Calculated properties

ZrSSe, two-dimensional (2D) nanosheet, bilayer, 180° twist, S on top of Zr by HSE06@PBE (remark: doubtful) -> ionization potential (IP) 6.24 eV
In<sub>2</sub>SeS, two-dimensional (2D) nanosheet, bilayer, 180° twist, Se on top of In by HSE06@PBE -> calculated bandgap 1.89 eV
NiCoSSe (space group P3m1, No. 156), m/n superlattice, m = 3, n = 3 by MACE-MPA-0 (machine-learned potential) -> V/N 14.2 Å³ per atom
NiCoFe (space group Pmc2<sub>1</sub>, No. 26), m/n superlattice, m = 2, n = 2 by EAM (force field) -> bulk modulus 153 GPa; vs measured: NiCoFe (alloy, Fm-3m): bulk modulus = 177 GPa (from single-crystal sound velocities)
TaYSiGe (space group Pmc2<sub>1</sub>, No. 26), m/n superlattice, m = 1, n = 1 by DFT (PBEsol) -> electronic DOS in a window of about ±0.4 eV centered on the Fermi energy 0.333 states/eV per atom
MoTe2, sheet, two layers, turned 180°, Te over Mo by DFT-LDA -> calculated smallest direct gap 1.056 eV
MoSeTe, two-dimensional (2D) nanosheet, bilayer, 180° twist, Te on top of Mo by DFT-LDA (remark: doubtful) -> ionization potential (IP) 5.52 eV
Na<sub>2</sub>Sb<sub>2</sub>S<sub>3</sub>Te (space group Cm, No. 8) by BLYP (remark: doubtful: it includes the strain energy of another functional's geometry) -> enthalpy of formation -0.59 eV atom⁻¹
NbAgO<sub>3</sub> (space group R-3c, No. 167) by DFT (PBEsol) -> CBM effective mass 0.42 m_e
Bi<sub>2</sub>SeTe<sub>2</sub>, two-dimensional (2D) nanosheet, parallel-stacked bilayer, Te on top of Se by DFT-LDA -> ionization potential (IP) 5.26 eV
AlInSbAs (space group Pm, No. 6), m/n superlattice, m = 2, n = 2 by DFT (PBE) -> D<sub>calc</sub> 4.731 g/cm3, ⟨d<sub>NN</sub>⟩ 2.594 Å, unit cell dimension a 8.791 Å, lattice parameter b 4.377 Å, c lattice constant 12.35 Å, β (conventional cell) 90.09 °
In2AlGaSb4 (space group R3m, #160), (1,1) superlattice by DFT (PBE) -> V/N 33.3 Å³ per atom